formula; symmetry; system; experiment; functional; remark; result
GeSi5C6; P3m1, #156; -; -; PBE; -; volume 10.8 Å³/atom
ordered PbSe0.75S0.25; Pm-3m, #221; -; -; PBE; -; bulk modulus 48 GPa
Sn2HfTiO6; Fm-3m, #225; -; -; HSE06; -; theoretical band gap 2.71 eV
CdO; P42/mnm, #136; -; CdO (Fm-3m): bulk modulus = 147 GPa (powder, high-pressure X-ray diffraction); LDA; -; bulk modulus 100 GPa
VMoN2; P-3m1, #164; P-3m1 order with 12% unlike pairs; -; PET-MAD-S 1.6 (machine-learned potential); -; formation energy -0.91 eV/atom
α-quartz GeO2; P3221; -; volume = 13.53 Å³/atom (diffraction); rigid-ion Morse (force field); -; volume 16.6 Å³/atom
KAg2PS4; I-42m, #121; +2% biaxial strain in the (100) plane; -; PBEsol; without LO-TO splitting; highest zone-center phonon frequency 512 cm-1
ordered Mg0.375Cd0.625O; Pm, #6; -; -; PBE; doubtful; hole mass (harmonic mean over directions) 0.544 m_e
Ga2AlPAs2; I-4m2; +1% biaxial strain in the (001) plane; -; LDA; -; theoretical smallest direct gap 0.737 eV
BaCaSn2O6; P4/mmm; -; -; SevenNet-l3i5 (machine-learned potential); -; "shear modulus (Hill average) 81.02 GPa; Young's modulus (Hill average) 204.5 GPa; elastic constant C11 269.6 GPa; elastic constant C12 86.27 GPa; elastic constant C13 76.28 GPa; elastic constant C33 272.6 GPa"
PdCo5; P-6m2; -1.2% biaxial strain in the (11-20) plane; -; PBE; -; theoretical band gap 0.00 eV
MgGeN2; P3m1; -; -; r2SCAN; -; volume 11.9 Å³/atom
SnGe3SSe3; Pm, #6; at 1 GPa; -; rev-vdW-DF2; -; "longest distance from Ge to its first shell of neighbours 2.643 Å; change in volume -3.062 %"
ordered Ge0.125Si0.875; Cm, #8; at 2 GPa; -; Tersoff (force field); -; volume 19.9 Å³/atom
ordered In0.5Ga0.5P; Pmmn, #59; -; In0.5Ga0.5P (alloy, F-43m): band gap = 1.9 eV (298 K, direct, random alloy (disordered Ga/In)); PBEsol; -; theoretical band gap 0.00 eV
ordered Mg0.2Zn0.8O; C2/m, #12; -1.5% biaxial strain in the (001) plane, other dimensions held; Mg0.2Zn0.8O (alloy, Fm-3m): smallest direct gap = 4.73 eV (film, abstract says band gap); PBEsol; -; theoretical smallest direct gap 1.815 eV